Benchmark for GdPS4 (I41/acd)

Volume
- measured: 22.82 Å³/atom (diffraction)
- calculated, r2SCAN meta-GGA: 23.33 Å³/atom